First-principles data

BaGeSi [P2<sub>1</sub>3, cubic]
functional: hybrid DFT (HSE06)
calculated smallest direct gap: 0.458 eV

hafnium germanate [Cmmm, orthorhombic], biaxially strained by -3.6% in the (100) plane
functional: r²SCANh
calculated smallest direct gap: 3.341 eV
median energy of the optical transitions: 12.03 eV

LiNbRhIn [F-43m, cubic]
functional: r²SCAN0
calculated smallest direct gap: 2.251 eV

thiourea (thiocarbamide) [Pnma, orthorhombic]
functional: r²SCAN-L
calculated smallest direct gap: 3.494 eV

Sn<sub>3</sub>PbTe<sub>4</sub> [Pm-3m, cubic]
functional: M08-HX
calculated smallest direct gap: 2.732 eV

3R-molybdenum(IV) selenide, ε_[0001] = +2%, uniaxial
functional: HSE12
calculated smallest direct gap: 2.205 eV
experimental value: unstrained MoSe2 (2H, P63/mmc): smallest direct gap = 1.6 eV

C6H14P4O4Te2 [P-1]
functional: r²SCAN+D3(BJ)
calculated smallest direct gap: 0.743 eV

Cd4SSe2Te [I-42m]
functional: AM05
calculated smallest direct gap: 0.752 eV

Mg<sub>2</sub>Cd<sub>3</sub>Se<sub>4</sub>Te [Imm2, orthorhombic], same cell size and shape as Mg<sub>2</sub>Zn<sub>3</sub>Se<sub>4</sub>Te
functional: AK13
calculated smallest direct gap: 2.701 eV

RuIn<sub>3</sub> [P4<sub>2</sub>/mnm, tetragonal], biaxially strained by +2% in the (110) plane
functional: hybrid DFT (HSE06)
calculated smallest direct gap: 0.922 eV
energy relative to the unstrained cell: 9.016 meV/atom
mean in-plane stress, positive in tension: 3.460 GPa

BaAl2O4 [P6322], +1.2% uniaxial strain along [0001]
functional: MS2
calculated smallest direct gap: 4.493 eV
experimental value: unstrained BaAl2O4 (P63): band gap = 5.8 eV (approximate)

Zn2Hg4SSe5 [P3m1]
functional: hybrid DFT (HSE06)
calculated smallest direct gap: 0.282 eV

ZnCu<sub>2</sub>In<sub>2</sub>S<sub>5</sub> [P1, triclinic]
functional: HSEsol
calculated smallest direct gap: 0.913 eV

InGaB<sub>2</sub>N<sub>4</sub> [P3m1, trigonal]
functional: GW (G0W0 from r²SCAN)
calculated smallest direct gap: 1.915 eV
median energy of the optical transitions: 9.378 eV

CdPb<sub>4</sub>S<sub>5</sub> [I4/mmm, tetragonal], ε_[100] = -1%, uniaxial
functional: hybrid DFT (HSE06)
calculated smallest direct gap: 1.307 eV
energy relative to the unstrained cell: 0.576 meV/atom
uniaxial stress, positive in tension: -0.649 GPa

Zr3TiSe8 [Cmmm], -1.5% uniaxial strain along [010]
functional: DFT (r2SCAN)
remark: doubtful: the gap is so narrow that the bands may be crossed or inverted
calculated smallest direct gap: 0.172 eV

LiYbSe<sub>2</sub> [R-3m, rhombohedral], same cell size and shape as LiYbS<sub>2</sub>
functional: HSEsol
remark: 4f levels left out
calculated smallest direct gap: 3.365 eV
hole mass (harmonic mean over directions): 0.432 m_e

NCl [P-1, triclinic]
functional: hybrid DFT (HSE06)
calculated smallest direct gap: 4.438 eV

C2H6S2 [P212121]
functional: HISS
calculated smallest direct gap: 6.032 eV
hole mass (harmonic mean over directions): 3.271 m_e

BaZrTiO<sub>5</sub> [C2/c, monoclinic]
functional: hybrid DFT (HSE06)
calculated smallest direct gap: 5.202 eV
median energy of the optical transitions: 9.559 eV

La3Au3Sb4 [I-43d]
functional: evGW@r²SCAN
calculated smallest direct gap: 1.141 eV
experimental value: smallest direct gap = 0.7 eV (polycrystal, optical reflectivity)

Pb<sub>2</sub>ScBiO<sub>6</sub> [Fm-3m, cubic]
functional: RS-DDH
calculated smallest direct gap: 3.644 eV

Ga8N2AsP3Sb2 [C2]
functional: GW (G0W0 from HSE06)
calculated smallest direct gap: 1.772 eV
median energy of the optical transitions: 5.012 eV

Sc<sub>2</sub>GeTe<sub>4</sub> [I-4m2, tetragonal]
functional: hybrid DFT (HSE06)
calculated smallest direct gap: 0.863 eV

CsAuHgTe<sub>2</sub> [Cmme, orthorhombic]
functional: DD-RSH-CAM
calculated smallest direct gap: 2.136 eV

HfZrS<sub>2</sub>Se<sub>2</sub> [Cm, monoclinic]
functional: rVV10
calculated smallest direct gap: 0.616 eV

iron trigallide [P4<sub>2</sub>/mnm, tetragonal], ε_[100] = -0.75%, uniaxial
functional: DFT (r2SCAN)
calculated smallest direct gap: 0.882 eV

Rb<sub>2</sub>Hg<sub>3</sub>Sn<sub>2</sub>S<sub>8</sub> [P-1, triclinic]
functional: hybrid DFT (HSE06)
remark: doubtful: it relaxed to a cell whose proportions differ from the given one's by over 8%
calculated smallest direct gap: 2.848 eV

C<sub>12</sub>H<sub>4</sub>F<sub>4</sub>Cl<sub>2</sub>O<sub>2</sub> [P-1, triclinic], 2 GPa
functional: r²SCAN+D3(BJ)
calculated smallest direct gap: 1.358 eV

Sn<sub>2</sub>Zn<sub>2</sub>SeTe<sub>3</sub> [P3m1, trigonal]
functional: hybrid DFT (HSE06)
calculated smallest direct gap: 1.237 eV

SbPOCl<sub>8</sub> [Pnma, orthorhombic]
functional: N12-SX
calculated smallest direct gap: 3.337 eV

Ag<sub>3</sub>Cd<sub>2</sub>AsO<sub>6</sub> [C2/m, monoclinic], +2.4% shear, axes [010] and [100]
functional: MVS
calculated smallest direct gap: 0.670 eV